1. NiS(11-20) on top of MgSiN2(010): r2SCAN+rVV10 shortest film–substrate distance 1.70 angstrom, dipole-induced potential shift at the interface 0.69 eV
2. Sr2BiIrO6 in P21/c, no. 14: r²SCAN electric field gradient V_zz at Ir 19.4 ×10²¹ V/m², electric field gradient asymmetry η at the iridium nucleus 0.46, absolute value of eQV_zz/h at the iridium nucleus 382 MHz, highest ν_NQR(Ir) 198 MHz
3. CdZnGe2P4 in I-4, no. 82: r²SCAN polaron mass for holes 0.46 m_e
4. Ca4PdSn in C2/c, no. 15: r²SCAN electric field gradient V_zz at Pd -9.35 ×10²¹ V/m², electric field gradient asymmetry η at the palladium nucleus 0.79, absolute value of eQV_zz/h at the palladium nucleus 149 MHz, highest ν_NQR(Pd) 40.8 MHz, electric field gradient V_zz at Sn 14.5 ×10²¹ V/m², electric field gradient asymmetry η at the tin nucleus 0.01
5. GaAl2Sb3 in Cc: r2SCAN+rVV10 RMS atomic displacement (Ga, a axis, 298 K) 0.106 angstrom, root mean square displacement (RMSD) of Ga along the crystallographic b axis at 298 K 0.105 angstrom, 298 K rms displacement ⟨u_c²⟩^(1/2) of gallium atoms 0.105 angstrom, RMS atomic displacement (Al, a axis, 298 K) 0.104 angstrom, root mean square displacement (RMSD) of Al along the crystallographic b axis at 298 K 0.104 angstrom, 298 K rms displacement ⟨u_c²⟩^(1/2) of aluminum atoms 0.104 angstrom
6. Nb2O2(SO4)3 in Pna21, no. 33, W_Nb defect, Wyck. 4a, frac. coords. 0.06 0.12 0: r2SCAN with HSE06 band edges ε(+/0) − E_v 3.06 eV, E_c − ε(+/0) 1.69 eV
7. Ca3Ni2O6 in I4/mmm, no. 139: r²SCAN T_CW 165 K
8. SrAu2Te2 in P-3m1, no. 164: r2SCAN+rVV10 electric field gradient V_zz at Au 33.1 ×10²¹ V/m², electric field gradient asymmetry η at the gold nucleus 0.00
9. Cs2NaPuCl6 in Fm-3m: r2SCAN+rVV10 ΔH_f -2.42 eV/atom; vs observed: formation enthalpy -2294.2 kJ/mol, or -2.3778 eV/atom (single crystal, 298.15 K)
10. Ba2Au6SnSi in R-3m: r²SCAN electric field gradient V_zz at Au -18.3 ×10²¹ V/m², electric field gradient asymmetry η at the gold nucleus 0.03
11. C15 HfV2 in Fd-3m: revPBE effective isotropic shear modulus μ 7.40 GPa, Young's modulus (isotropic average) 21.8 GPa, Poisson's ratio of a randomly oriented polycrystal 0.472, C11 138 GPa, C12 124 GPa, C13 124 GPa; vs observed: Poisson's ratio 0.37 (300 K, ultrasonic), C11 128 GPa (Laves C15, 200 K), C12 102 GPa (Laves C15, 200 K)
12. tetragonal rutile SnO2, Si_i defect, in the growth environment that most promotes this defect: r2SCAN with HSE06 band edges (remark: further charges may be stable) formation energy E_f of the defect with charge +2 for a Fermi level at the top of the valence band -0.71 eV